Calculations on Ba2Cu3O4Cl2 (I4/mmm, no. 139) with revPBE yield a lattice parameter along the a axis of 5.585 angstrom and a c-axis length of 14.832 angstrom. Experimentally, it has a = 5.517, c = 13.808 Å (diffraction).

Calculations on hcp Tl with vdW-DF2 yield a longitudinal sound speed of 1.64 km s⁻¹, a shear sound velocity of 0.654 km s⁻¹ and a Θ_D of 65.2 K. In the lab, Tl (P63/mmc) shows a longitudinal speed of sound of 1630 m/s (hcp), a transverse speed of sound of 480 m/s and a Debye temperature of 78 K (hcp).

Calculations on monoclinic Al2Mo3O12 with revPBE (remark: of the electrons alone, at long wavelengths) yield a refr. index of 1.75 and a refractive index anisotropy (Δn) of 0.0230.

Calculations on Al2SiO4(OH)2 (Pnma, no. 62) with r2SCAN+rVV10 yield a theoretical bandgap energy of 6.34 eV.